When YInSc2Al2N6 [C2] is calculated with B3LYP, the computed VBM–CBM gap is 3.15 eV. We ran PBE0@PBE on a free-standing 2D crystal of 4H-GaSe (number of layers: 1) and found that its computed VBM–CBM gap is 3.55 eV. Measurements on GaSe (P63mc) find a band gap of 3.0 eV (film, 2 layers, 77 K, scanning tunnelling spectroscopy). We ran HSE06@PBE on the ordered Ge0.5Si0.5O2 (010) surface [P2_1/c] (6.5 Å thick film) and found that its computed VBM–CBM gap is 4.84 eV. When a free-standing 2D crystal of Bi3SbSe4Te2 is calculated with PBE0@PBE, the computed VBM–CBM gap is 2.02 eV.